Computed values

| Formula | Symmetry | System | experiment | Theory | Remark | Result |
|---|---|---|---|---|---|---|
| AgY₃O | P4/mbm, tetragonal | - | - | DFT-PBEsol | without LO-TO splitting | highest optical phonon frequency at Γ 372 1/cm |
| C₆H₁₆Al₂Cl₄N₂ | P1̄, triclinic | 0.5 GPa | - | r2SCAN+D3(BJ) | - | m_h* (harmonic average over directions) 2.705 mₑ |
| Ba₃N | Cmme, orthorhombic | - | - | DFT-PBEsol | without LO-TO splitting | highest optical phonon frequency at Γ 409 1/cm |
| CuAlS2 | R3m | - | - | MACE-MPA-0 (machine-learned potential) | - | formation energy from the elements -0.73 eV atom⁻¹ |
| SnPbSSe | Pmmn | - | - | DFT-PBEsol | - | ρ 7.017 g/cm3; ⟨d_NN⟩ 2.901 Å; length of lattice vector a 4.162 Å; unit cell dimension b 5.948 Å; unit-cell parameter c 8.355 Å; Pb-site bond length averaged over the 6 nearest neighbours 2.987 Å |
| Pt5Cu3 | Cmmm | - | - | MACE-MPA-0 (machine-learned potential) | - | formation energy from the elements -0.12 eV atom⁻¹ |
| PtTe | P6₃/mmc, hexagonal | - | volume 19.93 Å³/atom (diffraction) | DFT-PBEsol | - | cell volume per atom 21.3 Å3/atom |
| MgZrPt4Ga2 | Amm2 | - | - | MACE-MPA-0 (machine-learned potential) | - | Hill shear modulus 40.74 GPa; modulus of elasticity (Hill average) 111.5 GPa; ν_VRH 0.369; polycrystalline P-wave velocity 3.923 km s⁻¹; transverse elastic wave velocity in the polycrystal 1.790 km s⁻¹; θ_D from elastic constants 234.1 K |